{"compound": "chalcopyrite ZGP", "method": "B3LYP", "calculated min. direct gap [eV]": 2.15, "experiment": "smallest direct gap 2.34 eV (chalcopyrite, 298 K, at Gamma)"}
{"compound": "chalcopyrite CuAlS2", "space_group": "I-42d", "method": "DFT-r2SCAN", "ΔEf [eV per atom]": -0.98}
{"compound": "PrAlO3", "space_group": "R-3c", "method": "optB86b-vdW", "ΔEf [eV per atom]": -3.49}
{"compound": "scheelite-type potassium periodate", "method": "B3LYP", "remark": "of the electrons alone, at long wavelengths", "optical index n": 1.57, "refractive index anisotropy (Δn)": 0.0220, "experiment": "refractive index 1.6205 (tetragonal, at 589 nm)"}
{"compound": "GdNi", "space_group": "Cmcm", "method": "DFT-PBEsol", "atomic volume [Å3/atom]": 19.4, "experiment": "volume 20.66 Å³/atom (diffraction)"}
{"compound": "InGdBa2Te5", "space_group": "Cmc2_1, orthorhombic", "method": "vdW-DF2", "magnetic moment per atom [μB/atom]": 0.78}
{"compound": "full-Heusler Pd2LiGe", "method": "RPBE", "longitudinal sound speed [km s⁻¹]": 4.21, "transverse sound velocity [km s⁻¹]": 1.87, "Debye temperature θD [K]": 245, "experiment": "Debye temperature 244 K (from the heat capacity's T³ term, on a polycrystal)"}
{"compound": "alpha-arsenic", "method": "BEEF-vdW", "remark": "it relaxed far from the starting structure", "bulk elastic modulus [GPa]": 16, "experiment": "bulk modulus 41.2 GPa (single crystal, single-crystal X-ray diffraction in helium at room temperature)"}
{"compound": "rubidium chlorate", "space_group": "R3m, rhombohedral", "method": "revTPSS", "atomic volume [Å3/atom]": 19.4, "experiment": "volume 17.51 Å³/atom (diffraction)"}
{"compound": "B2 ZrCo", "space_group": "Pm-3m", "method": "PBE+D3", "Zr spin magnetic moment ms [μB]": 0.06, "Co spin magnetic moment ms [μB]": 0.95}
{"compound": "sylvanite AuAgTe4", "method": "OFR2", "atomic volume [Å3/atom]": 27.8, "experiment": "volume 27.76 Å³/atom (diffraction)"}
{"compound": "TbRbSe2", "space_group": "R-3m, rhombohedral", "method": "AM05", "ΔEf [eV per atom]": -1.71}
{"compound": "Ag2GeS3", "space_group": "Cmc2_1, orthorhombic", "method": "r²SCAN-L", "calculated bandgap [eV]": 0.73, "experiment": "optical gap 2.04 eV (extrapolated as for an indirect gap, at an unstated temperature, by diffuse reflectance, on a polycrystalline sample)"}
{"compound": "Cr3C2", "space_group": "Pnma", "method": "DFT-PBE", "ΔEf [eV per atom]": -0.11, "experiment": "formation enthalpy -88.8 kJ/mol (orthorhombic, 298 K)"}
{"compound": "rocksalt lithium chloride", "method": "r²SCAN0", "maximum Gamma-point phonon wavenumber with the LO-TO correction [cm^-1]": 407, "LO phonon frequency at Γ [cm^-1]": 407, "experiment": "zone-centre LO phonon 398 cm⁻¹ (derived from TO frequency and measured dielectric constants, Lyddane-Sachs-Teller relation)"}
{"compound": "rocksalt potassium bromide", "method": "PBE0", "bulk elastic modulus [GPa]": 14, "experiment": "bulk modulus 14.9 GPa (298 K, adiabatic, from single-crystal elastic constants, ultrasonic)"}
{"compound": "cubic potassium niobium oxide", "method": "optB86b-vdW", "ΔEf [eV per atom]": -2.73, "experiment": "KNbO3 (orthorhombic perovskite, Amm2): formation enthalpy -1336 kJ/mol (powder, 298 K, oxide melt solution calorimetry with thermochemical cycle)"}
{"compound": "Ni3Sn4", "space_group": "C2/m", "method": "revPBE+D3", "remark": "D3 may have made this false", "lattice parameter a [Å]": 12.096, "b-axis length [Å]": 4.028, "c [Å]": 5.197, "lattice angle β [degrees]": 105.47, "experiment": "a = 12.214, b = 4.06, c = 5.219 Å (diffraction, on the paper's own axes)"}
{"compound": "B1 barium monoxide", "method": "DFT-r2SCAN", "TO(Γ) frequency [cm^-1]": 103, "experiment": "zone-centre TO phonon 146 cm⁻¹"}
{"compound": "beta-K3AlF6", "space_group": "I4/m", "method": "B3LYP", "atomic volume [Å3/atom]": 15.8}
{"compound": "erbium(III) chloride", "space_group": "C2/m, monoclinic", "method": "revPBE", "remark": "it relaxed far from the starting structure", "lattice parameter a [Å]": 7.007, "b-axis length [Å]": 12.139, "c [Å]": 8.770, "lattice angle β [degrees]": 105.49}
{"compound": "manganese tetraboride", "space_group": "P2_1/c, monoclinic", "method": "revPBE", "shear modulus (isotropic average) [GPa]": 234, "polycrystalline Young's modulus E [GPa]": 543, "isotropic Poisson's ratio": 0.159, "stiffness matrix element C11 [GPa]": 508, "stiffness matrix element C12 [GPa]": 84.0, "stiffness matrix element C13 [GPa]": 97.8}
{"compound": "Pb3(B3O7)(NO3)", "space_group": "Pnma", "method": "r²SCAN0", "atomic volume [Å3/atom]": 13.4, "experiment": "volume 13.46 Å³/atom (293 K, diffraction)"}
{"compound": "YMO", "space_group": "P6_3cm, hexagonal", "method": "vdW-DF2", "atomic volume [Å3/atom]": 13.2, "experiment": "volume 12.41 Å³/atom (293 K, diffraction)"}
{"compound": "VAg2I3O11", "space_group": "Pbca, orthorhombic", "method": "PBE+U", "atomic volume [Å3/atom]": 15.4}
{"compound": "BaLiB9O15", "space_group": "R-3c, rhombohedral", "system": "on the r2SCAN structure", "method": "B3LYP", "calculated bandgap [eV]": 7.68}
{"compound": "KInSe2", "space_group": "C2/c", "method": "BLYP", "ΔEf [eV per atom]": -0.97}
{"compound": "melilite-type strontium magnesium disilicate", "method": "DFT-PBEsol", "ΔEf [eV per atom]": -3.05, "experiment": "formation enthalpy -921.74 kcal/mol (298 K)"}
{"compound": "rhombohedral antimony(III) telluride", "method": "MS2", "atomic volume [Å3/atom]": 33.0, "experiment": "volume 31.24 Å³/atom (diffraction)"}
{"compound": "CdNa2Ge2S6", "space_group": "Cc, monoclinic", "method": "LAK", "ΔEf [eV per atom]": -0.85}
{"compound": "SmNaP2S6", "space_group": "P2_1/c, monoclinic", "method": "DFT-PBEsol", "ΔEf [eV per atom]": -0.96}
{"compound": "tetragonal strontium tungstate", "method": "vdW-DF3-opt2", "lattice parameter a [Å]": 5.421, "c [Å]": 11.920, "experiment": "a = 5.411, c = 11.924 Å (tetragonal)"}